DFT results

rVV10 predicts that rhombohedral CMo2N3Ti2 (R3m) (constrained to the Zr2Ti2CN3 lattice) has a computed energy gap of 0.00 eV.
GGA-PBE predicts that monoclinic AlGa6N7 (C2/m) has an arithmetic mean of the Voigt and Reuss shear moduli of 146.5 GPa, a Hill-averaged Young's modulus of 358.4 GPa, a Poisson's ratio (Voigt–Reuss–Hill average) of 0.223, a longitudinal sound speed in the polycrystalline material of 7.801 km s⁻¹ and a transverse elastic wave velocity in the polycrystal of 4.657 km s⁻¹.
GFN1-xTB (tight binding) gives orthorhombic ordered Ga0.25Al0.75As (Amm2) an atomic volume of 22.2 A^3/atom.
SevenNet-l3i5 (machine-learned potential) gives rhombohedral Ag2F3 (R-3c) (remark: doubtful: it relaxed to a cell whose proportions differ from the given one's by over 8%) an atomic volume of 16.2 A^3/atom.
GGA-PBEsol predicts that rhombohedral AlGaIn2O6 (R3) ((0001) in-plane biaxial strain of -1.5%) has a lattice parameter a of 5.131 Å, a cell length c of 13.76 Å, a theoretical density of 6.705 g cm⁻³, a ⟨dNN⟩ of 1.943 Å, a shortest bond length from Al to its first coordination sphere of 1.879 Å and a maximum first-shell Al–neighbour separation r_max of 1.980 Å.
GW (G₀W₀@PBEsol) predicts that cubic ordered In0.75Al0.25P (P-43m) ((001) in-plane biaxial strain of -2.4%) has a computed Eg^dir of 1.809 eV. As measured, In0.75Al0.25P (alloy, P63mc) has a band gap of 2.05 eV (nanostructure, 300 K, cathodoluminescence).
GGA-PBE predicts that orthorhombic Al6Mn (Cmcm) ((001) in-plane biaxial strain of +0.75%) has a lattice parameter a of 7.582 Å, a b of 6.502 Å, a cell length c of 8.798 Å, a theoretical density of 3.320 g cm⁻³, a ⟨dNN⟩ of 2.509 Å and a shortest bond length from Al to its first coordination sphere of 2.438 Å. When Al6Mn (Cmcm) is measured, a = 7.552, b = 6.498, c = 8.87 Å (on the paper's own axes). When unstrained Al6Mn (Cmcm) is measured, the density is 3.3065 g/cm³ (single crystal, contains slight Zn, Zn0.03Mn0.96Al6, X-ray density).
GW (G₀W₀@PBE) predicts that trigonal lithium aluminum disulfide (LiAlS2) (P3m1) ((0001) in-plane biaxial strain of +3%) has a computed Eg^dir of 3.026 eV.
PET-OMAD-S (machine-learned potential) predicts that ZrNbSi2 (Pmmm) (at 2.5 GPa) (remark: without LO-TO splitting) has a maximum zone-center phonon frequency (no LO-TO splitting) of 405 cm⁻¹.
PET-MAD-S 1.6 (machine-learned potential) gives beta-Si3N4 (P63/m) (started as P63) a total energy with respect to the P31c structure of -1.60 meV/atom.
r²SCAN+rVV10 gives monoclinic GeNbSiTi (Pm) (remark: doubtful: it includes the strain energy of another functional's geometry) a heat of formation of -0.59 eV per atom.
r²SCAN predicts that Ti (Fm-3m) has a mean density of states in a window of roughly ±0.2 eV centred on EF of 1.566 states/eV per atom and a ⟨vF⟩ of 3.501 10⁵ m/s.
PBE+D3(BJ) gives hexagonal cadmium telluride (remark: without LO-TO splitting) a maximum zone-center phonon frequency (no LO-TO splitting) of 146 cm⁻¹. Experimentally, CdTe (F-43m) has a highest zone-centre phonon of 141 cm⁻¹ (Raman scattering).
GGA-PBEsol gives austenitic GaMnNi2 a bulk modulus B0 of 183 GPa. As measured, it has a bulk modulus of 146 GPa (L2_1).
HSEsol gives orthorhombic As2TiW (Imm2) ((010) in-plane biaxial strain of -0.5%) (remark: doubtful: the step to a band edge, which was taken from another method's bands, may not hold here) a computed energy gap of 0.00 eV.
PET-OMat-S (machine-learned potential) gives WAl3N4 (P2/m) a bulk modulus B0 of 254 GPa.
PBE+D3(BJ) gives Zn2Cl3Br (P3m1) a me* of 0.34 m0.
LDA predicts that trigonal Ge2Si5Sn5 (P3m1) has a lattice parameter a of 4.124 Å, a cell length c of 20.66 Å, a theoretical density of 4.798 g cm⁻³ and a ⟨dNN⟩ of 2.505 Å.
PET-MAD-S 1.6 (machine-learned potential) gives rhombohedral C7Ta3Ti2V2 (R-3m) ((11-20) in-plane biaxial strain of +1.5%) an atomic volume of 10.4 A^3/atom.
GFN1-xTB (tight binding) gives triclinic AsGa3In2N4 (P1) an atomic volume of 15.8 A^3/atom.
HSE06@PBE gives a 2D sheet of ordered W0.5Mo0.5S2 (+6% in-plane uniaxial strain perpendicular to the shortest lattice vector, other dimensions fixed) an electron affinity (EA) of 4.11 eV.
PET-OMat-S (machine-learned potential) gives hexagonal tungsten disulfide (WS2) (P63/mmc) (under an applied pressure of 3 GPa) (remark: doubtful: it includes the strain energy of another functional's geometry) a ΔH relative to R3m of -3.56 meV/atom.
HSE06@PBE predicts that a 2D sheet of S2Se4Sn3 (+2% in-plane uniaxial strain perpendicular to the shortest lattice vector, other dimensions fixed) has an E_vac − E_VBM of 6.82 eV.
PBE+D3(BJ) gives trigonal AuBiS2 (P3m1) a mean density of states in a window of roughly ±0.2 eV centred on EF of 0.258 states/eV per atom and a ⟨vF⟩ of 4.916 10⁵ m/s.